First-principles data

When Ba2Zn2SiSn (P-6m2) is calculated with HSE06, the electronic DOS in a window of about ±0.2 eV centered on the Fermi energy is 0.187 states/eV per atom, the Hill shear modulus is 28.70 GPa, the E_VRH is 69.97 GPa, the single-crystal elastic constant C11 is 89.27 GPa, the single-crystal elastic constant C12 is 22.04 GPa and the single-crystal elastic constant C13 is 24.82 GPa. We ran LDA on AgAlSiS4 (I-4) and found that its heat of formation is -0.9 eV/atom. We ran SevenNet-l3i5 (machine-learned potential) on ScCuSnS3 (P21/m) and found that its average volume per atom is 20 Å3/atom. When Sc4Si3 (I-43d) is calculated with PET-OMat-S (machine-learned potential), the bulk modulus is 84 GPa. When Mg3BN3 (P4/mmm) (started as P4/mmm) is calculated with PBEsol, the average volume per atom is 11 Å3/atom. In experiments on Mg3BN3 (P63/mmc), the volume is 12.46 Å³/atom (diffraction). When SnSi7 (P-4m2) is calculated with GFN1-xTB (tight binding) (remark: doubtful: the gap is so narrow that the bands may be crossed or inverted), the calculated E_gap is 0.1 eV. We ran r2SCAN on TaNbMo2 (Fm-3m) and found that its mean Fermi velocity ⟨v_F⟩ is 7.550 10⁵ m/s, its direction-averaged Drude plasma frequency is 8.100 eV, its direction-averaged ρλ is 6.764 10⁻¹⁶ Ω m² and its energy relative to the P4/mmm phase is 1.56 meV/atom. We ran HSE12 on Ag3Ga (Pm-3m) (remark: without LO-TO splitting) and found that its top zone-centre optical mode is 156 1/cm. We ran HSE06 on V2NbSb (Ama2) and found that its calculated E_gap is 0.0 eV. When NbMo2Si6 (C222) (biaxially strained by -2% in the (001) plane) is calculated with PBEsol (remark: without LO-TO splitting), the top zone-centre optical mode is 426 1/cm. We ran r2SCAN on Sc2PBi (P63/mmc) and found that its average volume per atom is 23 Å3/atom. When CoAlGe (P4/nmm) (+2% biaxial strain in the (110) plane) is calculated with r2SCAN+rVV10, the average volume per atom is 14 Å3/atom.